Calculated properties

Within PBE+D3(BJ), Na2Ga2S3Se in Pm (remark: doubtful: it includes the strain energy of another functional's geometry) is found to have an energy of formation of -0.63 eV per atom.
Ni₃Al₂ in P4/mmm, No. 123 (+2.25% biaxial strain in the (001) plane) was studied in DFT (PBEsol), where its net moment equals 0.01 μB per atom.
Within DFT (PBE), LaNiHgSi in Cmmm, No. 65 is found to have a density of 8.487 g/cm³, a mean distance to the nearest neighbour of 2.595 Å, a lattice constant a of 4.247 Å, a lattice constant b of 17.82 Å, a lattice constant c of 4.407 Å and a mean distance from the Hg site to its 4 nearest neighbours of 2.672 Å.
Within DFT (r2SCAN), rock-salt sodium bromide (at 6 GPa) is found to have a hole mass (harmonic mean over directions) of 0.864 m_e and a melting point of 1717 K. Experiment gives NaBr (Fm-3m) at ambient pressure a melting point of 1020 K (CRC Handbook value).
Within r2SCAN+SOC, TaTiW₂ in P2/m, No. 10 is found to have a density of states within about 0.2 eV of the Fermi level of 1.053 states/eV per atom and a mean Fermi velocity of 3.927 10⁵ m/s.
Within PET-OMat-S (machine-learned potential), CaMnFeP₂ in I4̄m2, No. 119 is found to have a bulk modulus of 83 GPa.
C in Fd-3m (-2% biaxial strain in the (001) plane) was studied in DFT (r2SCAN), where its hole mass (harmonic mean over directions) equals 0.308 m_e. In experiments on C (diamond, Fd-3m), the hole mass is 1.1 m_e (single crystal, effective mass from Hall data, natural p-type, Hall measurements).
Mg₂CdZn₂O₅ in R3m, No. 160 was studied in PW91, where its volume equals 13.2 Å³ per atom.
Sn₂Pb₃Si₃ in Pm, No. 6 was studied in DFT (PBE) (remark: doubtful: it relaxed to a cell whose proportions differ from the given one's by over 8%), where its density of states within about 0.2 eV of the Fermi level equals 0.372 states/eV per atom.
Within DFT (PBE), Ca2HfMnBi4 in P-4m2 (remark: doubtful: it includes the strain energy of another functional's geometry) is found to have an energy of formation of -0.33 eV per atom.
Within DFT (PBEsol), rock-salt cadmium telluride is found to have a volume of 26.8 Å³ per atom. When CdTe (F-43m) is measured, the volume is 34.01 Å³/atom (diffraction).
BN in P-6m2 was studied in GW (G0W0 from PBE), where its calculated band gap equals 5.76 eV. In the lab, it shows an optical gap of 6.04 eV (deep-UV cryogenic micro-photoluminescence of the exciton).
CuIn5Se8 in P-42m (+2% biaxial strain in the (001) plane) was studied in DFT (PBEsol), where its energy relative to the unstrained cell equals 2.594 meV/atom and its mean in-plane stress, positive in tension equals 0.851 GPa.
BaSrTi₂S₆ in P6̄m2, No. 187 was studied in DFT-LDA (remark: doubtful: it includes the strain energy of another functional's geometry), where its energy of formation equals -1.76 eV per atom.
half-Heusler TiPtGe in F-43m (-0.5% biaxial strain in the (111) plane) was studied in hybrid DFT (HSE06), where its calculated band gap equals 1.64 eV.
Within DFT (PBEsol), pyrargyrite Ag3SbS3 in R3c (-1.6% biaxial strain in the (0001) plane) is found to have a volume of 21.2 Å³ per atom. In experiments on unstrained Ag3SbS3 (R3c), the volume is 21.94 Å³/atom (diffraction).